Computed values

Pb4ZnS5 (I4) by GGA-PBEsol => volume 24.0 Å³ per atom
Cd2Zn4TeSSe4 (P1) by r²SCAN => volume 25.0 Å³ per atom
BaSrZn2O2S2 (P3m1) by r²SCAN+D3(BJ) => volume 20.0 Å³ per atom
RhSn2 (I4/mcm), (001)-plane biaxial strain: +1% by AM05 => volume 19.5 Å³ per atom [experiment: unstrained RhSn2 (I4/mcm): volume 19.37 Å³/atom (diffraction)]
V2C (R-3m) by r²SCAN => volume 11.0 Å³ per atom [experiment: V2C (Pbcn): volume 10.99 Å³/atom (diffraction)]
Nb2GeC MAX phase (P63/mmc) by PET-OMAD-S (machine-learned potential) => volume 14.1 Å³ per atom
ordered BeSe0.25Te0.75 (P-4m2) by HSE => volume 20.9 Å³ per atom
BaPtWO6 (P312) by GGA-PBEsol => volume 15.1 Å³ per atom
NaO2F2 (C2/m) by DFT-LDA => volume 11.5 Å³ per atom
Ga2AlBP4 (P3m1) by GGA-PBEsol => volume 18.0 Å³ per atom
ordered Sc0.625Ga0.375N (Immm) by HSE => volume 10.7 Å³ per atom
InGa3Al2P6 (P3m1) by rSCAN => volume 21.2 Å³ per atom
Nb3Mn2Ag (P4/mmm) by HISS => volume 15.4 Å³ per atom
La2TeSeO6F2 (P1) by GGA-PBEsol => volume 19.0 Å³ per atom
TaRh2 (Cmcm) by r²SCAN+SOC => volume 15.0 Å³ per atom
ZnInGaSe4 (I-4) by GGA-PBEsol => volume 24.9 Å³ per atom